formula  symmetry  case  functional  remark  result  observed
MgHg2TeSSe  P21  -  PET-MAD-S 1.6 (machine-learned potential)  without LO-TO splitting  highest Γ-point phonon frequency 326 cm^-1  -
SrAlSi  Cmcm  -  PBEsol  -  cell volume per atom 22.6 Å3/atom  -
WP2  Cmc21  -  r2SCAN  -  cell volume per atom 14.8 Å3/atom  volume = 14.64 Å³/atom (diffraction)
GePtO4  Cmmm  -  HSE06  -  computed E_g 1.22 eV  -
Fe2Zn2OTe3  C222  -  PBEsol  -  cell volume per atom 21.1 Å3/atom  -
L12-ordered Pt3Ni  -  -  HSE06  doubtful; without LO-TO splitting  highest Γ-point phonon frequency 201 cm^-1  -
NbVPd2  P4/mmm  -  HSE06  -  formation energy per atom -0.31 eV atom⁻¹  -
WV2S6  R-3  -  LDA  doubtful: it includes the strain energy of another functional's geometry  formation energy per atom -0.92 eV atom⁻¹  -
SrZnPdGe2  I-4m2  -  r2SCAN  -  mass per unit volume 6.799 g/cm^3; mean NN distance 2.708 Å; cell length a 4.313 Å; lattice constant c 10.63 Å; average Zn-site bond length (4 nearest neighbors) 2.558 Å  -
Sc2ZrN3  Immm  uniaxially strained by -0.5% along [010]  PBEsol  -  cell volume per atom 11.3 Å3/atom  -
coloradoite (HgTe)  -  -4.5% biaxial strain parallel to (001)  r2SCAN  -  total energy per atom referenced to zero strain 18.20 meV per atom; avg. in-plane stress (+ = tension) -1.904 GPa  -
Sn5GeSi3C  Cm  -  HSE06  -  cell volume per atom 24.7 Å3/atom  -
Y2La4Pd3Pt3  I4/mmm  -  PET-MAD-S 1.6 (machine-learned potential)  -  formation energy per atom -1.03 eV atom⁻¹  -
Ti2SSeTe2  Pm  fixed Hf2SSeTe2 cell  optB88-vdW  -  computed E_g 0.00 eV  -
AgCuAl6  Fm-3m  -  PET-OMAD-S (machine-learned potential)  -  lowest zone-center optical phonon frequency (negative if imaginary) 74.63 cm^-1  -
InAl4As4Sb  R3m  -  PET-OMat-S (machine-learned potential)  -  arithmetic mean of the Voigt and Reuss shear moduli 32.65 GPa; Hill Young's modulus E_H 82.40 GPa; elastic modulus C11 105.4 GPa; elastic modulus C12 35.03 GPa; elastic modulus C13 29.56 GPa; elastic modulus C33 120.0 GPa  -